Computed values

Q: What does DFT-PBEsol give for Ba2SrZr2SnO9 (P3m1) (+2% biaxial strain in the (0001) plane)?
A: The calculated smallest direct gap is 3.767 eV.

Q: What does revPBE+D3(BJ) give for a two-dimensional (2D) nanosheet of BiSb5Se3Te6 (+1.5% uniaxial strain along the shortest lattice vector, other dimensions fixed)?
A: The calculated smallest direct gap is 0.919 eV.

Q: What does PBE+U give for tetragonal LaVO4 (I41/amd) (+1% biaxial strain in the (100) plane)?
A: The calculated smallest direct gap is 3.159 eV.

Q: What does optB88-vdW give for AuKBr2 (No. 164)?
A: The calculated smallest direct gap is 1.030 eV.

Task: estimate the DFT-HSE06 result for ordered In0.5Ga0.5N (No. 166).
Answer: calculated smallest direct gap 1.871 eV
Measurements on In0.5Ga0.5N (alloy, wurtzite, P63mc) find a band gap of 1.75 eV (film, 295 K, optical absorption).

Task: estimate the PBE+D3(BJ) result for ZnSn5O6 (No. 6).
Answer: calculated smallest direct gap 1.674 eV

Q: What does DFT-HSE06 give for Nb2O5 (Pmmn) (on the lattice of V2O5)?
A: The calculated smallest direct gap is 3.869 eV.
Measurements on unstrained Nb2O5 (orthorhombic, Pbam) find a band gap of 3.5 eV.

Q: What does PBE0@PBE give for Ga2O3 (No. 15)?
A: The calculated smallest direct gap is 5.113 eV.
In experiments on Ga2O3 (β, monoclinic, C2/m), the smallest direct gap is 4.76 eV.

Task: estimate the PBE0 result for ordered Si0.5Ge0.25Sn0.25 (No. 25) ((001) biaxial strain, ε = -2.4%).
Answer: calculated smallest direct gap 1.589 eV

Task: estimate the vdW-DF result for ordered Hf0.6Zr0.4S2 (No. 164) (+1.5% [1-100]/[11-20] shear strain).
Answer: calculated smallest direct gap 1.361 eV

Q: What does DFT-HSE06 give for GaIn3PSb2As (Pm)?
A: The calculated smallest direct gap is 0.459 eV.

Q: What does PBE0@PBE give for GeSn2N4 (No. 122)?
A: The calculated smallest direct gap is 2.044 eV.

Q: What does GW (G0W0 from PBE) give for ordered PbS0.5Se0.25Te0.25 (No. 6)?
A: The calculated smallest direct gap is 0.764 eV.

Task: estimate the DFT-HSE06 result for ordered PbSe0.5Te0.5 (No. 31).
Answer: calculated smallest direct gap 0.897 eV
In the lab, PbSe0.5Te0.5 (alloy, Fm-3m) shows a band gap of 0.3 eV (300 K, optical gap).

Task: estimate the HSE06@PBE result for Pb2AgCsBr6 (No. 123).
Answer: calculated smallest direct gap 2.330 eV

Task: estimate the HSE03 result for ordered Ge0.4Si0.6 (No. 166).
Answer: calculated smallest direct gap 1.584 eV

Task: estimate the HSE06@PBE result for paraguanajuatite (Bi2Se3) ((0001) biaxial strain, ε = -0.8%).
Answer: calculated smallest direct gap 0.552 eV
In experiments on unstrained Bi2Se3 (tetradymite type, R-3m), the band gap is 0.28 eV.

Task: estimate the DFT-HSE06 result for Y2GeSiO7 (No. 8).
Answer: calculated smallest direct gap 6.147 eV

Q: What does PBE0@PBE give for CsAsF6 (No. 148)?
A: The calculated smallest direct gap is 9.154 eV.

Task: estimate the HSE06@PBE result for a two-dimensional (2D) nanosheet of SnBa3O4.
Answer: calculated smallest direct gap 1.487 eV

Q: What does r²SCANh give for ordered Al0.5InGa0.5O3 (No. 146)?
A: The calculated smallest direct gap is 4.068 eV.

Q: What does HSE06@PBE give for In2AgLiSe4 (No. 82)?
A: The calculated smallest direct gap is 1.695 eV.

Q: What does r²SCAN+rVV10 give for NbBiSr2O6 (No. 25)?
A: The calculated smallest direct gap is 2.395 eV.

Task: estimate the SCAN result for NbZrBaKO6 (No. 216) (under biaxial strain of +1.6% in the (001) plane, other dimensions fixed).
Answer: calculated smallest direct gap 2.743 eV

Task: estimate the PBE0 result for Sn2GeSeTe2 (No. 164).
Answer: calculated smallest direct gap 0.896 eV

Task: estimate the GLLB-SC result for Mg3PSb (No. 156).
Answer: calculated smallest direct gap 1.975 eV

Task: estimate the DFT-r2SCAN result for In2GaP2As (P3m1).
Answer: calculated smallest direct gap 0.436 eV

Task: estimate the HSE06@PBE result for SnHfO4 (No. 8).
Answer: calculated smallest direct gap 4.643 eV

Q: What does DFT-HSE06 give for MoSSe (No. 187)?
A: The calculated smallest direct gap is 1.344 eV.

Q: What does DFT-PBEsol give for a sheet of PbSn3O4?
A: The calculated smallest direct gap is 2.735 eV.

Q: What does DFT-HSE06 give for ordered AlSb0.25As0.75 (No. 215) (uniaxial strain ε = +3% along [001])?
A: The calculated smallest direct gap is 1.326 eV.

Task: estimate the DFT-PBEsol result for ordered Ga0.5Al0.5N (No. 156).
Answer: calculated smallest direct gap 2.839 eV